Computed values

MgZrBi (P4/nmm) / r2SCAN+rVV10, with independent particles / film's extinction coefficient k at 193 nm: 2.43 / film's refractive index n at 193 nm: 0.94 / thickness for an optical density of 3 at 193 nm: 46 nm
wurtzite-stannite Cu2ZnGeS4 / HSE06 hybrid DFT / computed band gap: 1.8 eV; vs expt.: band gap = 2.02 eV (300 K, polarized absorption)
Ni2FeSbO6 (R3) / HSE06, on the structure from r2SCAN+U / electronic permittivity: 4.70
YBi3O6 (R-3), (10-10) surface / r2SCAN meta-GGA (remark: perhaps lowered by a distortion) / surface energy: 0.4 J/m²
Cs2Ag2ZrSe4 (C222) / r2SCAN+rVV10 / computed band gap: 2.2 eV
Sr3Ni2Cu4P6 (Immm) / r2SCAN meta-GGA / magnetic moment: 0.0 μB per atom
Ga2CS (I-42d) / MPB, on r2SCAN with the gap of HSE06 / least pitch of two waveguides at 1550 nm: 1466 nm
Ta3N5 (Cmcm) / Boltzmann equation in the hybrid HSE06 / share of the lattice thermal conductivity that is tunnelling between modes at 300 K by the Boltzmann equation in HSE06: 2.79 % / ratio of the best direction's lattice thermal conductivity to the worst's at 300 K by the Boltzmann equation in HSE06: 1.53 / lattice thermal conductivity in its worst direction at 300 K by the Boltzmann equation in HSE06: 11.69 W/(m K) / mean width of the phonons, as a share of their frequency, at 300 K by the Boltzmann equation in HSE06: 1.78 % / mean lattice thermal conductivity in HSE06 at 300 K: 14.8 W/(m K)
BaMg3TiN4 (Cm) / r2SCAN meta-GGA / lattice thermal conductivity in its best direction at 300 K by the Boltzmann equation in r2SCAN: 11.60 W/(m K)
YPd2In (P63/mmc), (11-20) surface / r2SCAN meta-GGA / work function: 3.9 eV
CaMg2F6 (P-31m), temperature: 300 / Boltzmann equation in PET-MAD, on a structure that the potential relaxed and DFT didn't / mean lattice thermal conductivity at 300 K by the Boltzmann equation in a learned potential: 8.29 W/(m K) / lattice thermal conductivity in its best direction at 300 K by the Boltzmann equation in a learned potential: 9.25 W/(m K) / lattice thermal conductivity in its worst direction at 300 K by the Boltzmann equation in a learned potential: 6.38 W/(m K) / ratio of the best direction's lattice thermal conductivity to the worst's at 300 K by the Boltzmann equation in a learned potential: 1.45 / mean lattice thermal conductivity with one isotope of each element at 300 K by the Boltzmann equation in a learned potential: 8.35 W/(m K) / mean width of the phonons, as a share of their frequency, at 300 K by the Boltzmann equation in a learned potential: 1.58 %
Zn2Si2SbAs3 (C2) / strained cells' stresses (r2SCAN) / longitudinal modulus, as AMSET was given it: 130 GPa
HgZn2S3 (Fdd2), gap: own, wavelength: 589, thickness: 500 / r2SCAN with independent particles and r2SCANh's gap, at long wavelengths / long-wave refractive index by independent particles: 2.46 / long-wave birefringence by independent particles: 0.023
Ta4N5 (I4/m) / Eliashberg theory (on r2SCAN's linear response, with PBEsol's spin-orbit correction) / Sommerfeld coefficient γ in r2SCAN, with any correction for spin-orbit coupling: 8.57 mJ/(mol K²) / superconducting temperature by anisotropic Eliashberg theory in r2SCAN, with any correction for spin-orbit coupling: 12.4 K / electron-phonon coupling λ: 1.49 / superconducting temperature by isotropic Eliashberg theory: 11.6 K / spread of the superconducting gap over the Fermi surface in r2SCAN, with any correction for spin-orbit coupling: 77 % / London penetration depth without defects in r2SCAN, with any correction for spin-orbit coupling: 59 nm
SrLaBi (I4/mmm) / r2SCAN meta-GGA / width of the hyperbolic range of photon energy: 0.37 eV / chroma C*: 5 / lightness L*: 66 / redness a*: 0.00 / yellowness b*: -5 / least plasma energy over polarisations: 0.74 eV
ScCoGa3 (Pm-3m) / r2SCAN meta-GGA / density: 6.91 g/cm³ / energy above competing phases: 19 meV/atom / cohesive energy: 3.93 eV/atom / states at Fermi level: 0.37 per eV per atom
MgAl2O4 (R3m) / r2SCAN meta-GGA / bulk modulus: 201 GPa; vs expt.: MgAl2O4 (cubic, Fd-3m): bulk modulus = 197.9 GPa
Zr3SiN (Cmcm) / r2SCAN meta-GGA / bulk modulus: 170 GPa
ordered In0.5Ga0.5O (Pbca) / HSE06 hybrid DFT / computed least direct gap: 1.39 eV
LiSiB (P63mc), (11-20) surface / r2SCAN+rVV10 / surface energy: 1.6 J/m²
CrAl3 (Pm-3m) / r2SCAN meta-GGA / density: 3.74 g/cm³ / energy above competing phases: 35 meV/atom / cohesive energy: 3.73 eV/atom / states at Fermi level: 0.31 per eV per atom
ordered Hg0.2Cd0.8Te (R3m), temperature: 600, bands: hse06, carriers: holes, doping: 19 / strained cells' stresses (r2SCAN+rVV10) / longitudinal modulus, as AMSET was given it: 61 GPa
ZnBeTe2 (I-42d) / r2SCAN meta-GGA / volume: 25 Å³ per atom
SnGeO4 (Cmmm) / HSE06 hybrid DFT / computed band gap: 2.9 eV